Simulation summary

WUN$_4$ (P4/mmm) by HSE12 (remark: without LO-TO splitting) => top optical phonon 804 cm⁻¹
ZnHg$_2$Mg$_2$Se$_5$ (Imm2) by DFT (PBEsol) => bulk modulus 52 GPa
Al$_4$LaCa (F$\bar{4}$3m) by r2SCAN meta-GGA => energy of formation -0.4 eV per atom
BiAlO$_3$ (C2/m), biaxial ε$_∥$ = -2%, (001) plane by r2SCAN+D3(BJ) => hole mass (harmonic mean over directions) 1.304 m_e
4H-GaSe, applied [1$\bar{1}$00]–[11$\bar{2}$0] shear of +4.5% by rev-vdW-DF2 => mean electron mass 0.10 electron masses [experimental value: unstrained GaSe (phase not stated): electron mass 1.6 m_e (along c, indirect-gap conduction band minimum)]
Cu2ZnGeSTe3 (Cm) by r2SCAN meta-GGA => density of states within about 0.4 eV of the Fermi level 0.111 states/eV per atom
Sr2HfPtO6 (C2/m), at 20 GPa by DFT (PBEsol) (remark: doubtful) => hole mass (harmonic mean over directions) 3.368 m_e
ZnMgBa$_2$N (P4/mmm) by SCAN+rVV10 => volume 27 Å³ per atom
Co3GeTe4 (I-42m), no spin by r2SCAN meta-GGA => density of states within about 0.4 eV of the Fermi level 1.047 states/eV per atom, energy relative to the ferromagnetic start 445.9 meV per Co atom
B$_7$Bi$_3$As$_2$Sb$_2$ (R3m) by HSE06 hybrid DFT => calculated band gap 0.9 eV
MnAgS$_2$ (P6$_3$/mmc), keeping the AgNiS$_2$ lattice by r2SCAN meta-GGA (remark: doubtful) => density of states within about 0.2 eV of the Fermi level 0.525 states/eV per atom
Ga$_2$CoTi (Cmcm) by vdW-DF2 => volume 15 Å³ per atom
TaNbW2Se6Te2 (P3m1) by r2SCAN+rVV10 => energy of formation -0.5 eV per atom
V$_2$Nb$_2$CN$_3$ (Cmmm) by DFT (PBEsol) => energy of formation -1.0 eV per atom
WSc$_6$O$_{12}$ (R$\bar{3}$), uniaxial strain ∥ [1$\bar{1}$00]: -2% by HSE06 hybrid DFT => volume 11 Å³ per atom [experimental value: unstrained WSc6O12 (R-3): volume 11.64 Å³/atom (diffraction)]
MnLiK$_2$H$_6$ (P$\bar{3}$m1) by DFT-LDA (remark: without LO-TO splitting) => top optical phonon 1636 cm⁻¹
HfMgF$_6$ (P$\bar{3}$1c) by DFT-LDA (remark: doubtful: it includes the strain energy of another functional's geometry) => energy of formation -4.0 eV per atom
NiIr$_8$ (I4/mmm), 5 GPa by r2SCAN meta-GGA => change in volume -1.347 %
ordered Ta$_{0.2}$Nb$_{0.8}$Ru (P2/m), uniaxial strain ∥ [001]: +2.4% by DFT (PBEsol) (remark: doubtful) => energy relative to the unstrained cell 6.351 meV/atom
NpAsS (P4/nmm), +1.5% biaxial strain in the (001) plane, other dimensions held by DFT (PBEsol) => calculated band gap 0.0 eV
PtRhMo$_4$ (F$\bar{4}$3m) by PET-OMat-S (machine-learned potential) => lowest optical phonon at the zone centre (negative if imaginary) 77.43 cm⁻¹
Mg$_2$SrAs$_2$O$_8$ (P$\bar{3}$) by DFT (PBEsol) => elastic constant C33 102.6 GPa, elastic constant C44 18.75 GPa, Poisson's ratio (Hill average) 0.360, longitudinal speed of sound in a polycrystal 5.565 km/s, transverse speed of sound in a polycrystal 2.603 km/s, elastic Debye temperature 348.3 K
Sc4ZrFe5 (P4/mmm), at 2 GPa by HSEsol => calculated band gap 0.0 eV
Mn$_3$LaO$_4$ (Pm$\bar{3}$n) by HSEsol => net moment 1.8 μB per atom